{"formula": "3R-ZrCl2", "lab value": "ZrCl2 (phase not stated): formation enthalpy = -502 kJ/mol (298.15 K)", "xc": "r2SCAN+D3", "formation energy [eV atom⁻¹]": -2.0}
{"formula": "half-Heusler TiCoSb", "sg": "F-43m", "xc": "PBE0", "net magnetic moment μ [μ_B/atom]": 0.0}
{"formula": "NaBO2", "sg": "R-3c, rhombohedral", "lab value": "volume = 11.08 Å³/atom (diffraction)", "xc": "GGA-PBEsol", "atomic volume [Å³/atom]": 11}
{"formula": "BaNiF4", "sg": "Cmc21, orthorhombic", "lab value": "a = 4.159, b = 14.492, c = 5.808 Å (296 K, diffraction, on the paper's own axes)", "xc": "GGA-PBEsol", "unit-cell parameter a [Å]": 4.126, "unit-cell parameter b [Å]": 14.399, "c lattice constant [Å]": 5.746}
{"formula": "orthorhombic perovskite NaOsO3", "xc": "r2SCANh", "remark": "in its own antiferromagnetic order", "net magnetic moment μ [μ_B/atom]": 0.0}
{"formula": "KEuSiS4", "sg": "P21, monoclinic", "case": "on the r2SCAN structure", "lab value": "band gap = 1.72 eV", "xc": "mTASK", "calculated VBM–CBM gap [eV]": 0.0}
{"formula": "CaO", "lab value": "refractive index = 1.838 (cubic, at 589 nm, 298 K)", "xc": "HSEsol", "remark": "of the electrons alone, at long wavelengths", "refractive index": 1.84, "n_max − n_min": 0.000}
{"formula": "zircon-type YbVO4", "xc": "MS2", "net magnetic moment μ [μ_B/atom]": 0.2}
{"formula": "Ca(OH)2", "sg": "P-3m1, trigonal", "lab value": "a = 3.58, c = 4.89 Å (portlandite)", "xc": "revTPSS", "unit-cell parameter a [Å]": 3.604, "c lattice constant [Å]": 4.903}
{"formula": "RhGe", "sg": "Pnma", "lab value": "a = 5.7, b = 3.25, c = 6.48 Å (diffraction, on the paper's own axes)", "xc": "PBE+D3", "unit-cell parameter a [Å]": 5.691, "unit-cell parameter b [Å]": 3.232, "c lattice constant [Å]": 6.486}
{"formula": "SrMgSnSe4", "sg": "Fdd2, orthorhombic", "lab value": "a = 21.76, b = 21.858, c = 13.406 Å (293 K, diffraction, on the paper's own axes)", "xc": "GGA-PBEsol", "unit-cell parameter a [Å]": 21.585, "unit-cell parameter b [Å]": 21.843, "c lattice constant [Å]": 13.335}
{"formula": "V2GeC MAX phase", "xc": "revPBE+D3", "net magnetic moment μ [μ_B/atom]": 0.0}
{"formula": "monoclinic Ba2TiO4", "lab value": "volume = 17.61 Å³/atom (diffraction)", "xc": "AM05", "atomic volume [Å³/atom]": 18}
{"formula": "Na2Ti2Sb2O", "sg": "I4/mmm, tetragonal", "lab value": "a = 4.144, c = 16.561 Å", "xc": "vdW-DF2", "unit-cell parameter a [Å]": 4.247, "c lattice constant [Å]": 16.884}
{"formula": "K4Si23 clathrate", "lab value": "a = 10.275 Å (clathrate I)", "xc": "BEEF-vdW", "unit-cell parameter a [Å]": 10.338}
{"formula": "alpha-La", "xc": "r2SCANh", "elastic stiffness coefficient c33 [GPa]": 44.0, "elastic stiffness coefficient c44 [GPa]": 10.7, "elastic stiffness coefficient c66 [GPa]": 11.9}
{"formula": "CsSbS2", "sg": "P21/c, monoclinic", "lab value": "a = 7.715, c = 7.059 Å (structure determination, on the paper's own axes)", "xc": "AM05", "unit-cell parameter a [Å]": 7.726, "unit-cell parameter b [Å]": 9.840, "c lattice constant [Å]": 7.162, "beta [°]": 102.74}
{"formula": "alpha-MnS", "sg": "Fm-3m", "lab value": "a = 5.202 Å (rock salt, 130 K)", "xc": "BEEF-vdW", "unit-cell parameter a [Å]": 5.213}
{"formula": "KV4O10", "sg": "Cmcm", "xc": "BLYP", "remark": "it relaxed far from the starting structure", "V spin moment [μB]": 0.18}
{"formula": "hcp Tc", "lab value": "volume = 14.30 Å³/atom (diffraction)", "xc": "vdW-DF-cx", "atomic volume [Å³/atom]": 14}
{"formula": "rock-salt CaS", "sg": "Fm-3m", "lab value": "a = 5.68 Å (NaCl type, 298 K)", "xc": "rVV10", "unit-cell parameter a [Å]": 5.698}
{"formula": "Sc5Si3", "sg": "P63/mcm, hexagonal", "lab value": "a = 7.861, c = 5.812 Å (Mn5Si3 type)", "xc": "r2SCAN+D3", "unit-cell parameter a [Å]": 7.848, "c lattice constant [Å]": 5.786}
{"formula": "Ba2BiFeS5", "sg": "Pnma, orthorhombic", "lab value": "volume = 26.52 Å³/atom (293 K, diffraction)", "xc": "r2SCAN+rVV10", "atomic volume [Å³/atom]": 26}
{"formula": "perovskite SmCrO3", "xc": "BEEF-vdW", "formation energy [eV atom⁻¹]": -2.8}
{"formula": "Cs2Hg3I8", "sg": "Cm, monoclinic", "xc": "GGA-PBEsol", "formation energy [eV atom⁻¹]": -0.7}
{"formula": "WOCl4", "sg": "I4, tetragonal", "xc": "GGA-PBEsol", "remark": "the highest of several in any direction", "LO(Γ) frequency [1/cm]": 884}
{"formula": "antifluorite Li2S", "sg": "Fm-3m", "xc": "r2SCAN0", "calculated VBM–CBM gap [eV]": 5.3}
{"formula": "rhombohedral B4C", "lab value": "formation enthalpy = -71 kJ/mol (298 K)", "xc": "revTPSS", "formation energy [eV atom⁻¹]": 0.0}
{"formula": "ZnWO4", "sg": "P2/c, monoclinic", "xc": "r2SCANh", "calculated VBM–CBM gap [eV]": 4.2}
{"formula": "ZrSiO4", "sg": "I41/amd, tetragonal", "case": "on the r2SCAN structure", "xc": "an optimally tuned hybrid with spin-orbit coupling", "calculated E_g^dir [eV]": 7.88}
{"formula": "Tl3CuNb2Se12", "sg": "P21/c, monoclinic", "xc": "PBE0", "formation energy [eV atom⁻¹]": -0.6}
{"formula": "CrAs", "sg": "Pnma, orthorhombic", "lab value": "ordered moment = 1.7 μB (orthorhombic MnP-type, powder, for Cr, neutron diffraction)", "xc": "GGA-PBEsol", "Cr spin moment [μB]": 1.75, "As spin moment [μB]": 0.01}